DFT results

formula & symmetry & case & method & remark & mean atomic volume [Å3/atom] & measured \\
\hline
Cu$_{4}$HfZrSe$_{6}$ & Pm & uniaxial [010] strain of -0.8% & rev-vdW-DF2 & - & 21 & - \\
Bi$_{2}$AsS & R$\bar{3}$m & - & r²SCAN & - & 26 & - \\
Co3Ni4 & I4/mmm & - & PET-OMat-S (machine-learned potential) & - & 11 & - \\
Nb4W2Si3Ge & Cm & - & PET-MAD-S 1.6 (machine-learned potential) & - & 15 & - \\
rhombohedral InGaAl5Sb7 & #160 & - & r²SCAN & - & 30 & - \\
hcp Zn & - & - & MS2 & - & 14 & volume = 15.21 Å³/atom (diffraction) \\
Pd$_{7}$Pb & Fm$\bar{3}$m & pressure: 2 GPa & BEEF-vdW & - & 17 & - \\
C$_{6}$H$_{4}$BCl$_{3}$N$_{2}$Se & C2/m & pressure: 4.5 GPa & PET-OMAD-S+D3(BJ) (machine-learned potential) & - & 11 & C6H4BCl3N2Se (C2/m) at ambient pressure: volume = 14.43 Å³/atom (296 K, diffraction) \\
Cs$_{2}$SnCl$_{2}$At$_{2}$ & I4/mmm & pressure: 0.5 GPa & GGA-PBEsol & - & 41 & - \\
La$_{4}$Ge$_{2}$SSe & Cmmm & pressure: 2 GPa & HSE & - & 28 & - \\
KLiCdSe$_{2}$ & C2/m & - & SevenNet-0 (machine-learned potential) & - & 29 & - \\
VNbO$_{5}$ & P4/nmm & - & SevenNet-0+D3(BJ) (machine-learned potential) & doubtful: it relaxed to a cell whose proportions differ from the given one's by over 8% & 13 & - \\
Zr$_{2}$GaB & R$\bar{3}$m & - & GGA-PBEsol & - & 17 & - \\
Xe & Im-3m & at 4 GPa & optB88-vdW & - & 42 & - \\
SrCaN$_{4}$ & C2 & - & HISS+SOC & - & 15 & - \\
Ba$_{2}$Al$_{2}$O$_{5}$ & P4/mmm & pressure: 20 GPa & MACE-MPA-0 (machine-learned potential) & - & 12 & - \\
Cs$_{2}$PbClI$_{3}$ & Immm & - & r²SCAN & - & 50 & - \\
RuPt$_{2}$CoGe$_{2}$ & P$\bar{6}$m2 & - & DFT-LDA & - & 13 & - \\
C$_{4}$H$_{12}$F$_{4}$O$_{2}$Se$_{2}$Sn$_{2}$ & P$\bar{1}$ & uniaxial [100] strain of +1.2% & r2SCAN+D3(BJ)-ATM & - & 12 & - \\
Bi2YS4Cl & C2/m & - & vdW-DF-cx & - & 24 & - \\
BeCdHgSe$_{3}$ & Cm & - & PET-MAD-S 1.6 (machine-learned potential) & - & 25 & - \\
SrSbO3 & C2/m & - & SevenNet-l3i5 (machine-learned potential) & - & 15 & - \\
In$_{5}$Al$_{2}$Sb$_{7}$ & I$\bar{4}$m2 & - & r²SCAN & - & 33 & - \\
LaAgN & P4/nmm & - & mBEEF & - & 25 & - \\
CuAg & P2$_{1}$/m & - & GGA-PBEsol & - & 14 & - \\
In$_{2}$Ge$_{2}$O$_{7}$ & Fd$\bar{3}$m & - & GGA-PBEsol & - & 11 & In2Ge2O7 (C2/m): volume = 12.73 Å³/atom (300 K, diffraction) \\
PbZn4SSe4 & I-4m2 & - & r²SCAN & - & 25 & - \\
NbSn2Te6 & C2/m & - & rev-vdW-DF2 & - & 30 & - \\
Ni$_{2}$F$_{5}$ & C2/c & - & GGA-PBEsol & - & 10 & - \\
Rb2CuNiCl6 & P-3m1 & - & r²SCAN & - & 25 & - \\
NpOs$_{2}$Si$_{2}$ & I4/mmm & - & r²SCAN & - & 17 & - \\
La$_{2}$NiGa$_{10}$ & I4/mmm & - & SOGGA & - & 18 & - \\